Computed values

Compound  Space group  Case  Method  Average volume per atom [Å^3/atom]  measured
β-GaS  P6_3/mmc  biaxial ε_∥ = +1%, (0001) plane  PBE+D3(BJ)  22.1  unstrained GaS (P63/mmc): volume = 21.57 Å³/atom (diffraction)
LiRhAl2  Fm-3m  -  DFT (PBEsol)  13.4  volume = 13.35 Å³/atom (diffraction)